Simulation summary

| Formula | Symmetry | System | Theory | Computed energy band gap [eV] | measured |
|---|---|---|---|---|---|
| tetragonal ZrO2 | P4_2/nmc, #137 | (100) surface plane, t_film = 9.1 Å | HSE06 | 4.31 | bulk ZrO2 (tetragonal, P42/nmc): band gap 5.8 eV |
| B32 LiCd | - | (111) surface plane, t_film = 11.5 Å | PBEsol | 0.00 | - |
| WS2 | P63/mmc | sheet, 2 layers | HSE06@PBE | 1.88 | WS2 (2H monolayer, P63/mmc): optical gap 1.95 eV (monolayer, film, 280 K, photoluminescence) |
| trigonal InAlPSb | P3m1, #156 | - | WC | 0.00 | - |
| BaAg2HfO4 | C2/m | (010) surface, 6.8 Å film | PBEsol | 2.17 | - |
| monoclinic Ge2Si3 | C2/m, #12 | (001) surface plane, film thickness: 16.0 Å, termination: H | AM05 | 0.97 | - |
| rutile (TiO2) | - | (100) surface plane, t_film = 11.5 Å | HSE06 | 3.63 | bulk TiO2 (rutile, P42/mnm): band gap 3.0 eV (bulk) |
| monoclinic SnGeSe4 | P2/m, #10 | sheet, thickness 1 layer | optB86b-vdW | 0.20 | - |
| tetragonal WSiO4 | I4_1md, #109 | - | PBEsol | 0.26 | - |
| W2S3Se | P2/m | sheet, 4 layers | rev-vdW-DF2 | 1.01 | - |
| 2H-SiGe | - | (11-20) surface plane, film thickness: 11.9 Å, termination: H | PBEsol | 1.09 | Si0.5Ge0.5 (alloy, amorphous): optical gap 1.45 eV (film, hydrogenated a-Si,Ge:H, about 50 at.% Ge, glow discharge, Tauc plot) |
| SiO2 | - | (0001) film, about 7 Å thick, with S for the outermost O | HSE06@PBE | 4.04 | - |
| antifluorite Li2S | Fm-3m | - | PW91 | 3.40 | - |
| monoclinic Pb2Be2MgS5 | C2/m, #12 | - | PBEsol | 0.36 | - |
| RuCuAl | F-43m | (110) surface, 7.9 Å film | PBEsol | 0.00 | - |
| ilmenite-type ZnSnO3 | R-3, #148 | (10-11) surface plane, t_film = 8.8 Å | PBEsol | 1.18 | bulk ZnSnO3 (R-3): band gap 3.7 eV (powder, optical absorption) |